r2SCAN+rVV10 gives GeV7 in Pm-3 a mean atomic volume of 13 A^3/atom.
DFT-HSE06 gives O9Si4Sr in P321 a mean atomic volume of 11 A^3/atom.
r2SCAN+rVV10 predicts that Cs2BiHgI6 in P21/c has a mean atomic volume of 45 A^3/atom.
DFT-r2SCAN gives AlInO6Zn3 in R3m a mean atomic volume of 11 A^3/atom.
r2SCAN+rVV10 predicts that C2O6RbSm in C2/c has a mean atomic volume of 14 A^3/atom.
DFT-HSE06 gives Bi2MgO6 in P42/mnm a mean atomic volume of 13 A^3/atom.
DFT-r2SCAN predicts that Fe3O8Si2 in P21/c has a mean atomic volume of 11 A^3/atom.
r2SCAN+U gives Cu2O5Sr3 in Immm a mean atomic volume of 14 A^3/atom.
optB86b-vdW predicts that Li2TaN2F in P-3m1 has a mean atomic volume of 10 A^3/atom.
DFT-r2SCAN predicts that BaGdO2 in R-3m has a mean atomic volume of 17 A^3/atom.
DFT-r2SCAN gives Y3CrO6 in R-3 a mean atomic volume of 13 A^3/atom.
DFT-r2SCAN predicts that Ga2MoTi3 in Cmmm has a mean atomic volume of 16 A^3/atom.
DFT-r2SCAN gives BaSr3Zr4Se12 in Pm a mean atomic volume of 27 A^3/atom.
r2SCANh gives Cu3FeNa4O8 in R-3m a mean atomic volume of 10 A^3/atom.
r2SCAN+rVV10 predicts that calcite-type AlBO3 in R-3c has a mean atomic volume of 8 A^3/atom. In the lab, AlBO3 (R-3c) shows a volume of 7.91 Å³/atom (diffraction).
DFT-PBEsol gives NiSbZn in F-43m a mean atomic volume of 17 A^3/atom.
DFT-HSE06 gives α-Ga2O3 in R-3c a mean atomic volume of 10 A^3/atom. As measured, Ga2O3 (C2/m) has a volume of 10.44 Å³/atom (273 K, diffraction).
DFT-r2SCAN predicts that GaO6Y3 in R-3 (spin polarization neglected) has a mean atomic volume of 13 A^3/atom.
r2SCAN+rVV10 predicts that tetragonal CoSe in P4/nmm has a mean atomic volume of 18 A^3/atom. As measured, CoSe (P63/mmc) has a volume of 15.12 Å³/atom (diffraction).
DFT-r2SCAN predicts that MnPd7 in Fm-3m has a mean atomic volume of 15 A^3/atom.
DFT-r2SCAN predicts that Ca3PdSi3 in C2/m has a mean atomic volume of 22 A^3/atom.
HSEsol gives Be4CdTe5 in I-4 a mean atomic volume of 24 A^3/atom.
DFT-r2SCAN gives pyrite-type MgTe2 in Pa-3 a mean atomic volume of 30 A^3/atom. Measurements on it find a volume of 28.89 Å³/atom (diffraction).
r2SCAN+rVV10 predicts that CsAgZrTe3 in Cmc21 has a mean atomic volume of 33 A^3/atom.